Task: estimate the MACE-MPA-0 (machine-learned potential) result for Ti2Sn2Te3SSe4 (space group P1).
Answer: transverse elastic wave velocity in the polycrystal 1.221 km s⁻¹ and elastic-constant Debye temperature TD 123.7 K

Task: estimate the HSE06 result for As1 Pd1 Ru1 (space group P4/nmm).
Answer: near-Fermi-level density of states (DOS, window half-width ≈ 0.2 eV) 0.720 states/eV per atom

Task: estimate the PET-OMAD-S (machine-learned potential) result for Ca1 Nb2 O6 (space group C2/m).
Answer: atomic volume 13.7 Å3/atom
In the lab, Ca1 Nb2 O6 (Pbcn) shows a volume of 12.41 Å³/atom (diffraction).

Task: estimate the r2SCAN-L result for GeNb3C3Sn (space group Pmm2) (+0.5% biaxial strain in the (001) plane).
Answer: near-Fermi-level density of states (DOS, window half-width ≈ 0.2 eV) 0.500 states/eV per atom

Task: estimate the MACE-MPA-0 (machine-learned potential) result for Au1 H2 Li1 (space group R-3m).
Answer: ΔHf -0.30 eV atom⁻¹

Task: estimate the PBEsol result for Ga1 Ti3 Zn2 (space group P4/mmm).
Answer: lowest ω_opt(Γ) (< 0 if imaginary) 107.8 cm-1, phonon contribution to the basal-plane electrical resistivity at 300 K 19.95 μΩ·cm, ρph(300 K) along c 43.11 μΩ·cm, λ 0.407 and electron mean free path at 300 K 4.652 nm

Task: estimate the HSE06 result for Nb1 Si2 Ti1 Y2 (space group P-4m2).
Answer: magnetic moment per atom 0.05 μB per atom

Q: What does PET-OMat-S (machine-learned potential) give for Hg3 Mg3 S4 Se2 (space group P4mm)?
A: The lowest ω_opt(Γ) (< 0 if imaginary) is 27.59 cm-1.

Task: estimate the r2SCAN result for Ca3 Hf1 N6 Zr2 (space group C2/m).
Answer: atomic volume 13.2 Å3/atom

Task: estimate the PBEsol result for ScCuAl2 (space group P4/mmm) (remark: without LO-TO splitting).
Answer: highest phonon wavenumber at q = 0 (without LO–TO splitting) 363 cm-1

Q: What does PET-OMAD-S (machine-learned potential) give for Au1 Ca1 Si1 Zn2 (space group I4mm)?
A: The lowest ω_opt(Γ) (< 0 if imaginary) is 95.15 cm-1.

Q: What does SCAN+rVV10 give for Al6 As2 P1 Sb3 (space group P3m1) ((0001)-plane biaxial strain: -1.5%)?
A: The E(ε) − E(0) is 5.568 meV per atom and the mean in-plane normal stress in the tension-positive convention is -2.351 GPa.